Calculated properties

Calculations on C<sub>4</sub>HfSiTa<sub>6</sub> (#187) with MACE-MPA-0 (machine-learned potential) yield a volume per atom of 13.5 Å^3/atom.
With PBEsol, we obtain for LaTaO4 (Cmc21) a volume per atom of 13.5 Å^3/atom. Measurements on it find a volume of 13.63 Å³/atom (diffraction).
With PBEsol+D3(BJ), we obtain for Au<sub>6</sub>Cs<sub>4</sub>S<sub>5</sub> (#157) ((0001) biaxial strain, ε = +3%) (remark: doubtful: it relaxed to a cell whose proportions differ from the given one's by over 8%) a volume per atom of 27.4 Å^3/atom. When unstrained Au6Cs4S5 (P31m) is measured, the volume is 32.04 Å³/atom (diffraction).
With r2SCAN, we obtain for rock-salt SnTe (Fm-3m) (+2% biaxial strain in the (110) plane) a volume per atom of 33.2 Å^3/atom. As measured, unstrained SnTe (Fm-3m) has a volume of 31.11 Å³/atom (diffraction).